Computed values

SevenNet-l3i5 (machine-learned potential) gives GeZr2O6 [I4/mmm, no. 139] a cell volume per atom of 10.8 Å3/atom.
In the lab, unstrained SiC (P63mc) shows a volume of 10.34 Å³/atom (diffraction). CHGNet 0.3.0 (machine-learned potential) gives 2H-silicon carbide (-1.5% biaxial strain in the (0001) plane) a cell volume per atom of 10.3 Å3/atom.
In the lab, CsH2AsO4 (Fdd2) shows a volume of 15.72 Å³/atom (diffraction). PBE predicts that CsH2AsO4 [P21/m] has a cell volume per atom of 16.8 Å3/atom.
PET-OMAD-S (machine-learned potential) gives Ta2WPtSi4 [Pm] (+1.5% uniaxial strain along [010]) a cell volume per atom of 14.8 Å3/atom.
As measured, unstrained Zr2Ni (I4/mcm) has a volume of 18.47 Å³/atom (diffraction). EAM (force field) gives C16 Zr2Ni [I4/mcm] (+1% biaxial strain in the (001) plane) a cell volume per atom of 17.9 Å3/atom.
As measured, unstrained WSe2 (P63/mmc) has a volume of 20.15 Å³/atom (diffraction). PBE+D3(BJ) gives 2H-tungsten diselenide (-3% biaxial strain in the (0001) plane) a cell volume per atom of 18.9 Å3/atom.
Experimentally, Ru (P63/mmc) at ambient pressure has a volume of 13.55 Å³/atom (diffraction). r2SCAN predicts that hexagonal close-packed ruthenium (at 6 GPa) has a cell volume per atom of 13.3 Å3/atom.
As measured, ScAuSi (P-6m2) has a volume of 17.42 Å³/atom (diffraction). r2SCAN predicts that ScAuSi [P-6m2] has a cell volume per atom of 17.7 Å3/atom.
When unstrained YBa2Cu3O7 (Pmmm) is measured, the volume is 13.28 Å³/atom (diffraction). PET-MAD-S 1.6 (machine-learned potential) gives orthorhombic YBa2Cu3O7 (+1% uniaxial strain along [100]) a cell volume per atom of 13.3 Å3/atom.
PBEsol predicts that ordered Sc0.5In0.5N [R-3m, no. 166] (-1.5% uniaxial strain along [0001]) has a cell volume per atom of 11.9 Å3/atom.
When LuTaO4 (P2/c) at ambient pressure is measured, the volume is 11.92 Å³/atom (diffraction). PBEsol gives lutetium tantalate (LuTaO4) [P-4m2, no. 115] (at 5 GPa) a cell volume per atom of 10.8 Å3/atom.
SevenNet-l3i5 (machine-learned potential) predicts that Pb2SnTi3O9 [P4/mmm] has a cell volume per atom of 12.5 Å3/atom.
PBE gives NbMoCo6 [P-6m2] (-0.75% uniaxial strain along [0001]) a cell volume per atom of 11.7 Å3/atom.
rigid-ion Morse (force field) gives ZnSnO3 [C2/m] (+1.2% uniaxial strain along [010]) a cell volume per atom of 12.2 Å3/atom.
In experiments on unstrained Sc2Si2O7 (C2/m), the volume is 11.47 Å³/atom (diffraction). rigid-ion Morse (force field) predicts that thortveitite-type scandium disilicate (-1% biaxial strain in the (001) plane) has a cell volume per atom of 11.5 Å3/atom.
LDA gives InGaAl2O6 [P-3m1] a cell volume per atom of 10.0 Å3/atom.
Experiment gives LiCl (Fm-3m) at ambient pressure a volume of 17.00 Å³/atom (diffraction). rev-vdW-DF2 predicts that lithium chloride (LiCl) [Fm-3m, no. 225] (at 3 GPa) has a cell volume per atom of 15.3 Å3/atom.
As measured, Ti (P63/mmc) at ambient pressure has a volume of 17.66 Å³/atom (diffraction). vdW-DF gives omega-phase titanium (at 3 GPa) a cell volume per atom of 17.2 Å3/atom.
PBEsol predicts that TiCo2Al [P4/mmm, no. 123] (-2.4% uniaxial strain along [001]) has a cell volume per atom of 11.9 Å3/atom.
MACE-MPA-0 (machine-learned potential) gives PtNi3Si4 [Pm] a cell volume per atom of 12.9 Å3/atom.
PBEsol gives Li2NbOsO6 [R3, no. 146] (-1.6% biaxial strain in the (0001) plane) (remark: doubtful) a cell volume per atom of 10.1 Å3/atom.
PBEsol gives Mg2CrMoO8 [Amm2] (-2.25% uniaxial strain along [100]) a cell volume per atom of 12.4 Å3/atom.
Measurements on CoO (Fm-3m) find a volume of 9.71 Å³/atom (diffraction). r2SCAN gives rock-salt CoO [Fm-3m] (remark: not the ground state) a cell volume per atom of 9.4 Å3/atom.
GFN1-xTB (tight binding) predicts that Ga2AlPAs2 [I-4m2, no. 119] (+3% biaxial strain in the (001) plane) has a cell volume per atom of 23.3 Å3/atom.